[r2SCAN+SOC] NbPd₂Ta [#123]: volume = 16.1 Å^3/atom
[r2SCAN meta-GGA] Al₂PdRu [#123]: mean density of states in a window of roughly ±0.4 eV centred on E_F = 0.236 states/eV per atom, arithmetic mean of the Voigt and Reuss shear moduli = 113.0 GPa, Hill Young's modulus E_H = 285.8 GPa, frequency of the highest optical mode at Γ in the computed cell = 341.8 cm^-1, isotropic Poisson ratio (VRH) = 0.265, polycrystalline longitudinal elastic wave velocity v_l = 6.638 km s⁻¹
[AM05] HfO₄Ti [#13], in the unit cell of HfZrO₄: theoretical band gap E_g = 2.58 eV; vs measured: HfO4Ti (orthorhombic, Pbcn): optical gap 3.42 eV (nanostructure, nanocrystalline sputtered film, allowed indirect transition, optical transmission)
[r2SCAN meta-GGA] As₂BaTi [#194]: crystal density = 5.642 g/cm^3, ⟨d_NN⟩ = 2.800 angstrom, lattice parameter along the a axis = 3.963 angstrom, c lattice constant = 14.50 angstrom, average distance from the Ti site to its 6 nearest neighbors = 2.659 angstrom
[vdW-DF-C09] Au2ZnGeTe2Se2 [P1]: theoretical minimum vertical band gap = 0.686 eV
[HSE06+D3] rhombohedral MoS₂, +2% axial strain in the [1-100] direction: theoretical band gap E_g = 1.43 eV
[r2SCAN meta-GGA] TiVCSi [P-3m1]: volume = 12.0 Å^3/atom
[DFT (PBEsol)] Ca4Bi6O13 [Amm2] (remark: without LO-TO splitting): highest-frequency Γ mode without LO–TO splitting = 627 cm^-1
[r2SCAN meta-GGA] CaSn2 [Cmcm]: volume = 27.6 Å^3/atom
[DFT (PBEsol)] Ag₈Re [#139]: mean density of states in a window of roughly ±0.2 eV centred on E_F = 0.596 states/eV per atom, near-E_F spin polarization = -7.75 %, arithmetic mean of the Voigt and Reuss shear moduli = 31.56 GPa, Hill Young's modulus E_H = 87.72 GPa, elastic tensor component C11 = 181.1 GPa, elastic tensor component C12 = 89.77 GPa
[HSE06 hybrid DFT] Pb₂SeTe [#166], +3% equibiaxial strain in (0001), other strain components zero: theoretical minimum vertical band gap = 1.099 eV, E_strain = 17.38 meV atom⁻¹, average of the two in-plane principal stresses (tension taken as positive) = 2.731 GPa; vs measured: unstrained PbSe0.5Te0.5 (alloy, Fm-3m): band gap 0.3 eV (300 K, optical gap)
[DFT (PBEsol)] Pt₂ScSi₂ [#12]: formation energy per atom = -0.99 eV atom⁻¹
[r2SCAN meta-GGA] Ba₂Cu₆Ga₃Sr [#12]: volume = 21.9 Å^3/atom
[DFT (PBEsol)] Al₃AsPSb [#156]: elastic tensor component C13 = 36.49 GPa, elastic tensor component C33 = 134.9 GPa, elastic tensor component C44 = 31.40 GPa, isotropic Poisson ratio (VRH) = 0.272, calculated Vickers hardness (empirical relation) = 5.494 GPa, polycrystalline longitudinal elastic wave velocity v_l = 5.724 km s⁻¹
[r2SCAN meta-GGA] AsBiLa₄PSb [#10]: volume = 32.3 Å^3/atom
[HSEsol] FeSi2 [Fm-3m], -1% biaxial strain in the (111) plane: theoretical band gap E_g = 0.00 eV; vs measured: unstrained FeSi2 (orthorhombic β, Cmce): band gap 0.85 eV (298 K, direct)
[PET-OMat-S+D3(BJ) (machine-learned potential)] O₂S [#19], under 4 GPa: volume = 14.1 Å^3/atom; vs measured: O2S (Aea2) at ambient pressure: volume 18.45 Å³/atom (143 K, diffraction)
[optPBE-vdW] GaPt₂SrZn [#119]: mean density of states in a window of roughly ±0.2 eV centred on E_F = 0.437 states/eV per atom
[rev-vdW-DF2] Cr3Co4Zn [R-3m]: net magnetization = 1.00 Bohr magnetons per atom
[SevenNet-l3i5 (machine-learned potential)] Cl₄Cs₂F₂Ge [#139]: formation energy per atom = -1.89 eV atom⁻¹
[WC] CCdN₂ [#166]: mean density of states in a window of roughly ±0.2 eV centred on E_F = 0.150 states/eV per atom, ⟨v_F⟩ = 3.494 10⁵ m/s
[r2SCAN meta-GGA] Hf₄Ru [#87], under 6 GPa: mean density of states in a window of roughly ±0.2 eV centred on E_F = 0.990 states/eV per atom
[DFT (PBEsol)] BaBi₂Na₂Sr [#115]: formation energy per atom = -0.69 eV atom⁻¹
[HSE06 hybrid DFT] CdInMn [#47]: formation energy per atom = 0.05 eV atom⁻¹
[DFT (PBEsol)] MoPbSe₄ [#88]: elastic tensor component C44 = 5.74 GPa, isotropic Poisson ratio (VRH) = 0.398, polycrystalline longitudinal elastic wave velocity v_l = 2.791 km s⁻¹, transverse elastic wave velocity in the polycrystal = 1.151 km s⁻¹, Θ_D (elastic) = 128.4 K
[r2SCAN meta-GGA] FeGaRhZr [#216], under 3 GPa: wavenumber of the lowest-lying optical phonon at the Brillouin zone centre (negative if imaginary) = 196.4 cm^-1
[HSE06 hybrid DFT] FeGeN2 [P63/mmc]: mean density of states in a window of roughly ±0.2 eV centred on E_F = 0.179 states/eV per atom, near-E_F spin polarization = -4.95 %, largest local spin magnetic moment μ_spin = 2.037 μ_B
[SOGGA] As₂In₅P₃ [#119] (remark: doubtful: the gap is so narrow that the bands may be inverted): directionally averaged hole effective mass (harmonic mean) = 0.056 m_e
[r2SCAN+rVV10] CdSe [#166]: volume = 29.8 Å^3/atom; vs measured: CdSe (P63mc): volume 28.05 Å³/atom (diffraction)
[HSE06+D3(BJ)] HfS₃Se₃Sn₂ [#156]: theoretical band gap E_g = 1.29 eV
[HSE06 hybrid DFT] AgCuNi₂O₄ [#187]: mean density of states in a window of roughly ±0.2 eV centred on E_F = 0.271 states/eV per atom, near-E_F spin polarization = 100 %, largest local spin magnetic moment μ_spin = 1.311 μ_B
[HSE06 hybrid DFT] N₃TaV₂ [#123]: mean density of states in a window of roughly ±0.2 eV centred on E_F = 0.451 states/eV per atom, arithmetic mean of the Voigt and Reuss shear moduli = 100.2 GPa, Hill Young's modulus E_H = 270.6 GPa, elastic tensor component C11 = 531.6 GPa, elastic tensor component C12 = 186.3 GPa, elastic tensor component C13 = 155.3 GPa